Within GGA-PBEsol, Ga$_5$Al$_2$As$_4$P$_3$ (R3m, rhombohedral) is found to have a directionally averaged hole effective mass (harmonic mean) of 0.173 mₑ.

strontium lead selenide (Sr$_4$PbSe$_5$) (I4/mmm, tetragonal) (on the lattice of Sr4PbS5) was studied in LAK, where its directionally averaged hole effective mass (harmonic mean) equals 0.211 mₑ.

potassium thallium tantalum selenide (KTl$_2$TaSe$_4$) (I$\bar{4}$2m, tetragonal) was studied in GAM, where its directionally averaged hole effective mass (harmonic mean) equals 1.316 mₑ, its elastic modulus C$_{11}$ equals 36.86 GPa, its elastic modulus C$_{12}$ equals 6.95 GPa, its elastic modulus C$_{13}$ equals 7.77 GPa and its elastic modulus C$_{33}$ equals 26.41 GPa.

Ba$_2$AlGaSn$_2$H$_2$ (P3m1, trigonal) was studied in GLLB-SC, where its directionally averaged hole effective mass (harmonic mean) equals 0.111 mₑ.

Within AK13, Y2LuScS6 (C2/m) is found to have a directionally averaged hole effective mass (harmonic mean) of 0.813 mₑ.

In the lab, ZrS3 (P21/m) shows a hole mass of 0.49 m_e (along a, nano-ARPES). zirconium sulfide (ZrS$_3$) (P2$_1$/m, monoclinic) was studied in GFN1-xTB (tight binding) (remark: doubtful: it relaxed to a cell whose proportions differ from the given one's by over 8%), where its directionally averaged hole effective mass (harmonic mean) equals 1.388 mₑ.

C4Br4S3 (P-1) was studied in r²SCAN+D3(BJ) (remark: doubtful), where its directionally averaged hole effective mass (harmonic mean) equals 2.865 mₑ.

Within TM, Cs$_2$K$_3$AuO$_2$Te (P$\bar{4}$m2, tetragonal) (remark: doubtful) is found to have a directionally averaged hole effective mass (harmonic mean) of 1.670 mₑ.

Within r²SCAN, Pb$_2$Zn$_4$SSe$_5$ (Cm, monoclinic) is found to have a directionally averaged hole effective mass (harmonic mean) of 0.446 mₑ.

calcium bismuth oxide (Ca$_4$Bi$_2$O) (I4/mmm, tetragonal) (+0.5% uniaxial strain along [100]) was studied in WC, where its directionally averaged hole effective mass (harmonic mean) equals 0.175 mₑ, its strain energy equals 0.187 meV/atom and its uniaxial stress (+ tensile, − compressive) equals 0.454 GPa.

AgLiCdSiS$_4$ (I$\bar{4}$, tetragonal) was studied in AM05, where its directionally averaged hole effective mass (harmonic mean) equals 1.121 mₑ.

Within GGA-PBEsol, Ga2SiO5 (Pnma) is found to have a directionally averaged hole effective mass (harmonic mean) of 2.990 mₑ.

Within HSE06+D3, C7H6ClN3O4S2 (P1) (+1.5% biaxial strain in the (001) plane) (remark: doubtful) is found to have a directionally averaged hole effective mass (harmonic mean) of 5.204 mₑ.

Within r²SCAN, In5AlAs2P4 (P1) (-0.5% biaxial strain in the (010) plane) is found to have a directionally averaged hole effective mass (harmonic mean) of 0.220 mₑ, a strain energy of 0.478 meV/atom and an average of the two in-plane principal stresses (tension taken as positive) of -0.582 GPa.

Within GLLB-SC, tungsten aluminum oxide (WAlO$_4$) (C2/m, monoclinic) (+3% biaxial strain in the (100) plane, other dimensions held) (remark: doubtful) is found to have a directionally averaged hole effective mass (harmonic mean) of 7.323 mₑ.

Within GGA-PBEsol, orthorhombic KNbO$_3$ (at 5 GPa) (remark: doubtful) is found to have a directionally averaged hole effective mass (harmonic mean) of 1.431 mₑ.

SrNiO3 (P63mc) (-0.75% biaxial strain in the (11-20) plane) was studied in WC (remark: doubtful), where its directionally averaged hole effective mass (harmonic mean) equals 3.637 mₑ.

lithium scandium nickel silicide (LiScNiSi) (F$\bar{4}$3m, cubic) was studied in GGA-PBEsol, where its directionally averaged hole effective mass (harmonic mean) equals 0.430 mₑ, its Hill-averaged shear modulus G$_H$ equals 82.60 GPa, its modulus of elasticity (Hill average) equals 201.5 GPa, its elastic modulus C$_{11}$ equals 206.6 GPa and its elastic modulus C$_{12}$ equals 76.37 GPa.

Within LMBJ, AuCuCl6 (R-3) (remark: doubtful: the gap is so narrow that the bands may be inverted) is found to have a directionally averaged hole effective mass (harmonic mean) of 0.444 mₑ.

Sc$_2$VPO$_8$ (I$\bar{4}$m2, tetragonal) (at 6 GPa) was studied in GGA-PBEsol (remark: doubtful: two programs disagree under PBEsol), where its directionally averaged hole effective mass (harmonic mean) equals 4.904 mₑ.

Ga7P5As2 (I-4m2) was studied in GGA-PBEsol, where its directionally averaged hole effective mass (harmonic mean) equals 0.189 mₑ.

When unstrained InP (F-43m) is measured, the hole mass is 0.64 m_e (density-of-states). Within GGA-PBEsol, cubic InP (F$\bar{4}$3m, cubic) (+4.5% shear strain between [001] and [110]) is found to have a directionally averaged hole effective mass (harmonic mean) of 0.114 mₑ, a strain energy of 7.013 meV/atom and a shear stress σ$_s$ of 1.969 GPa.

Within GGA-PBEsol, Cd$_2$SeTe (P$\bar{4}$m2, tetragonal) (+2% uniaxial strain along [100]) is found to have a directionally averaged hole effective mass (harmonic mean) of 0.129 mₑ, a strain energy of 1.504 meV/atom and a uniaxial stress (+ tensile, − compressive) of 0.823 GPa.

murdochite-type Mg$_6$MnO$_8$ was studied in vdW-DF-C09 (remark: doubtful), where its directionally averaged hole effective mass (harmonic mean) equals 5.518 mₑ.